DFT results

SnGeSeTe (space group R3m), -0.5% biaxial strain in the (11-20) plane / PBE0@PBE / calculated energy band gap: 1.00 eV
trigonal Ge2Sb2Te5, uniaxial [11-20] strain of +2%, laterally clamped / DFT (LDA) / calculated energy band gap: 0.25 eV [measured: unstrained Ge2Sb2Te5 (hexagonal, P-3m1): optical gap = 0.5 eV]
telluronevskite (Bi3TeSe2) / r²SCAN+D3(BJ) (remark: doubtful: so small a gap may close between the k-points) / calculated energy band gap: 0.03 eV
ordered Mg0.75Zn0.25O (space group #123), -1.2% axial strain in the [001] direction / GW (G0W0@PBE) / calculated energy band gap: 4.46 eV
Bi2Sb2Se3STe2 (space group Pm), +1.5% shear strain between [100] and [010] / HSE06@PBE / calculated energy band gap: 0.91 eV
wurtzite BAs (space group #186), (0001) biaxial strain, ε = +2% / DFT-PBE / calculated energy band gap: 1.05 eV [measured: unstrained BAs (cubic (zinc blende), F-43m): band gap = 1.82 eV (single crystal, 300 K, UV-visible absorption)]
3C-SiC / hybrid DFT (HSE06) / calculated energy band gap: 2.28 eV [measured: band gap = 2.2 eV (3C, bulk)]
ordered Si0.5Ge0.5 (space group #8) / DFT (LDA) / calculated energy band gap: 0.47 eV [measured: Si0.5Ge0.5 (alloy, amorphous): optical gap = 1.43 eV (film, hydrogenated a-Si,Ge:H, about 50 at.% Ge, magnetron sputtered, Tauc plot)]
Mg2Pb2Se3Te (space group #156) / DFT (r2SCAN) / calculated energy band gap: 1.70 eV
AgBiO2 (space group #26), (001) biaxial strain, ε = +2% / DFT-PBEsol / calculated energy band gap: 0.79 eV
ordered GaSe0.5S0.5 (space group #160) / PBEsol+D3(BJ) / calculated energy band gap: 1.10 eV
RuRhCo2Al4 (space group #25), uniaxial [010] strain of +1.6%, laterally clamped / DFT-PBEsol / calculated energy band gap: 0.00 eV
BaGa2As2 (space group #14), (001) biaxial strain, ε = +2.4% / PBE0 / calculated energy band gap: 2.27 eV
TaNbCN (space group #25), in the unit cell of TaWCN / PW91 / calculated energy band gap: 0.00 eV
TaInSe2 (space group #187) / DFT-PBEsol / calculated energy band gap: 0.00 eV
ordered MnSe0.5Te0.5, freestanding sheet / HSEsol / calculated energy band gap: 0.00 eV
Ca2OsGaO6 (space group #225) / DFT-PBEsol (remark: not the ground state) / calculated energy band gap: 0.00 eV
TaSi2C2Sn (space group #44) / DFT (r2SCAN) / calculated energy band gap: 0.00 eV
TiNbRu4 (space group #216) / DFT (LDA) / calculated energy band gap: 0.00 eV
ordered Ge1.5Si1.5N4 (space group #174) / HSE06@PBE / calculated energy band gap: 4.79 eV
BiAlO3 (space group #160) / DFT-PBE / calculated energy band gap: 2.57 eV
NbS2Cl2 (space group #12), -3.6% axial strain in the [001] direction / DFT-PBE / calculated energy band gap: 1.28 eV [measured: unstrained NbS2Cl2 (C2/m): band gap = 1.89 eV (single crystal, 298 K, indirect, optical absorption)]
Mg2OsH6 (space group Fm-3m), -1.5% biaxial strain in the (111) plane / GW (G0W0@PBE) / calculated energy band gap: 4.68 eV
HfPtSi (space group #216), +2% axial strain in the [001] direction / HSE06@PBE / calculated energy band gap: 1.41 eV